Benchmark for Mn3Ge (I4/mmm)

Lattice constant a
- calculated, PBEsol: 3.673 Å
- experiment: 3.816 Å (D0_22, composition Mn3.4Ge, fct subcell)
- experiment: 3.81 Å (tetragonal)

Lattice constant c
- calculated, PBEsol: 6.978 Å
- experiment: 7.26 Å (tetragonal)
- experiment: 7.261 Å (tetragonal D0_22 Heusler)

Net moment
- calculated, optB88-vdW: 0.227 μB/atom
- calculated, r²SCAN-L: 0.244 μB/atom
- calculated, r2SCAN: 0.298 μB/atom
- calculated, HSE06: 0.296 μB/atom
- calculated, vdW-DF-cx: 0.224 μB/atom
- calculated, LDA (VWN): 0.205 μB/atom
- calculated, PBEsol: 0.226 μB/atom
- experiment: 0.23 μB (saturation moment per atom, D0_22, 298 K, composition Mn3.4Ge)